Simulation summary

Compound	Space group	measured	Theory	Result
CoAsO$_{3}$	R3c, No. 161	-	DFT-PBEsol	density of states within about 0.2 eV of the Fermi level 0.246 states/eV per atom
ordered K$_{0.5}$Li$_{0.5}$TaO$_{3}$	Pmm2, No. 25	-	DFT-PBE	calculated smallest direct gap 2.428 eV
InGa3Al2N6	Cm	-	MACE-MPA-0 (machine-learned potential)	energy of formation -0.7 eV/atom
ilmenite-type LiNbO3	R-3	volume 11.26 Å³/atom (diffraction)	SevenNet-l3i5+D3(BJ) (machine-learned potential)	volume 11 Å³/atom